With r²SCAN, we obtain for tetragonal SbScTe in No. 129 a c-axis resistivity–mean free path product of 106.2 10⁻¹⁶ Ω m².

Calculations on δ-Al₃Pd₂ (at 1.5 GPa) with PET-OMAD-S (machine-learned potential) (remark: without LO-TO splitting) yield a maximum zone-center phonon frequency (no LO-TO splitting) of 344 1/cm.

With WC, we obtain for RbNaLi2S2 in P4mm a calculated lowest direct bandgap of 2.438 eV.

Calculations on trigonal ClH₂I₃Lu₂ in No. 156 with PET-OMat-S+D3(BJ) (machine-learned potential) yield an isotropic shear modulus μ (Hill approximation) of 18.12 GPa, an isotropic Young's modulus in the Voigt–Reuss–Hill (VRH) scheme of 45.36 GPa, a C11 of 96.86 GPa, a C12 of 22.96 GPa, a C13 of 7.88 GPa and a C33 of 37.28 GPa.

Calculations on rhombohedral AlCZr₂ in No. 160 with r²SCAN yield an average DOS within approximately ±0.4 eV of the Fermi level of 0.396 states/eV per atom.

With r²SCAN, we obtain for tetragonal GaLiSe₄Zn₂ in No. 121 a volume per atom of 22.9 A^3/atom.

Calculations on CuAl2-type AgIn₂ with HSE12 yield a volume per atom of 22.6 A^3/atom. When it is measured, the volume is 22.17 Å³/atom (diffraction).

Calculations on triclinic In₂P₂S₂SeTe₅ in No. 1 (+1% uniaxial strain along [010], other dimensions held) with DD-RSH-CAM yield a calculated band gap of 1.57 eV.

Calculations on orthorhombic Mg₂O₅Te in No. 63 with LDA yield a calculated band gap of 2.38 eV.

With r²SCAN, we obtain for rhombohedral AlGa₃InSb₅ in No. 160 (+1% biaxial strain in the (0001) plane) a volume per atom of 30.7 A^3/atom.

Calculations on trigonal Ag₂CaTe₂ in No. 164 with PBEsol yield a volume per atom of 26.4 A^3/atom.

With r²SCAN, we obtain for monoclinic Br₂ClCs₂Hg₂I₃ in No. 6 a calculated density of 4.542 g/cc, an average nearest-neighbor distance of 2.820 Å, a cell parameter a of 8.074 Å, a unit-cell edge length b of 6.779 Å, a unit-cell parameter c of 8.754 Å and an interaxial angle β in the conventional cell of 108.5 °.